| Formula | Space group | Case | Method | Result | measured |
|---|---|---|---|---|---|
| Zr-Ga-Cd compound Zr5GaCd2 | I4/mcm | - | DFT (r2SCAN) | lattice parameter along the a axis 11.24 Å; cell length c 5.431 Å; mass per unit volume 7.271 g/cm³; mean nearest-neighbor separation 2.855 Å; mean Cd–neighbor distance (10 nearest neighbors) 3.072 Å | - |
| manganese iron silicide (Mn3Fe2Si3) | P63/mcm | - | DFT-PBEsol | lattice parameter along the a axis 6.571 Å; cell length c 4.605 Å | a = 6.853, c = 4.756 Å (hexagonal Mn5Si3-type, single crystal, 300 K, synchrotron single-crystal X-ray diffraction) |
| SnTiO3 | P-1 | Ga substituting for Ti, 1 in 6 | r2SCAN+rVV10 | lattice parameter along the a axis 5.044 Å; unit-cell parameter b 5.046 Å; cell length c 7.253 Å; mean distance between the dopant and its 6 nearest neighbours 1.969 Å; change in average atomic volume -3.432 % | - |
| Ta-Mo compound Ta5Mo3 | C2/m | Nb substitutional on Ta (Nb(Ta)) (site 3 of 3), on 1 of 15 sublattice sites | DFT (r2SCAN) | lattice parameter along the a axis 10.28 Å; unit-cell parameter b 3.220 Å; cell length c 9.277 Å; mean distance between the dopant and its 14 nearest neighbours 2.996 Å; change in average atomic volume 0.013 % | - |